Simulation summary

| compound | space group | case | method | bulk elastic modulus [GPa] | lab value |
|---|---|---|---|---|---|
| CsUS3 | R-3 | - | r²SCAN+rVV10 | 32 | - |
| NaReN2 | P-6m2 | - | r2SCAN | 197 | - |
| LiPd<sub>2</sub>Cd intermetallic | Fm-3m | - | r2SCAN | 106 | - |
| holmium osmium boride HoOs<sub>2</sub>B<sub>2</sub> | Fddd | - | PBE | 202 | - |
| GdSi | Pnma | - | PBE | 84 | - |
| lutetium copper sulfide LuCuS<sub>2</sub> | P2<sub>1</sub>/c | - | r2SCAN | 92 | - |
| zinc fluoride ZnF<sub>2</sub> | Pa-3 | - | r2SCAN | 132 | ZnF2 (P42/mnm): bulk modulus 105.2 GPa (adiabatic) |
| scandium tantalum nitride ScTa<sub>3</sub>N<sub>4</sub> | P6<sub>3</sub>/mmc | - | PBE | 305 | - |
| Y3ZrRh4 | P4/mmm | - | r2SCAN | 127 | - |
| potassium beryllium phosphide KBeP | P6<sub>3</sub>/mmc | - | r2SCAN | 49 | - |
| lithium cobalt aluminum oxide Li<sub>2</sub>CoAlO<sub>4</sub> | R-3m | - | r2SCAN | 160 | - |
| NaCl-type ZrP | - | nonmagnetic calculation | r2SCAN | 142 | - |
| scandium titanium beryllium silicide ScTiBeSi<sub>2</sub> | Cmcm | - | r2SCAN | 123 | - |
| sodium aluminum fluoride NaAlF<sub>4</sub> | Cmcm | - | PBE | 65 | - |
| nickel beryllium phosphide NiBe<sub>3</sub>P<sub>2</sub> | Pn-3m | - | r2SCAN | 138 | - |
| yttrium scandium boride Y<sub>2</sub>ScB<sub>5</sub> | Cmcm | - | PBE | 109 | - |
| lithium silver vanadium oxide LiAg<sub>2</sub>VO<sub>4</sub> | Pmn2<sub>1</sub> | - | r²SCAN+rVV10 | 73 | - |
| SrZrSiO<sub>5</sub> | C2/c | - | r²SCAN+rVV10 | 121 | - |
| mercury uranium oxide HgUO<sub>4</sub> | Cmmm | - | r2SCAN | 75 | - |
| rhenium phosphide ReP | P2<sub>1</sub>3 | - | r2SCAN | 204 | - |
| Cu3O4 | Fd-3m | - | PBE | 161 | - |
| UReB4 | Cmmm | no spin | r2SCAN | 285 | - |
| LaGdAu intermetallic | Pnma | - | r2SCAN | 55 | - |
| Cs2Rh2Sn3O10 | C2/m | - | r2SCAN | 122 | - |
| TaPd intermetallic | P4/nmm | - | PBE | 205 | - |
| lanthanum osmium platinum phosphide LaOsPtP<sub>2</sub> | P4/nmm | - | r2SCAN | 165 | - |
| LuCo2PH | Cmcm | - | r2SCAN | 184 | - |
| Li<sub>2</sub>B<sub>2</sub>O | R-3m | - | PBE | 98 | - |
| Ti4VOs2Cu | P4/mmm | - | r2SCAN | 189 | - |
| wakefieldite (YVO<sub>4</sub>) | - | - | r2SCAN | 139 | bulk modulus 130 GPa (powder, high-pressure X-ray diffraction in nitrogen) |
| chalcopyrite BeGeAs<sub>2</sub> | - | - | r2SCAN | 77 | - |
| EuIrGa<sub>2</sub> intermetallic | Cmcm | - | r2SCAN | 72 | - |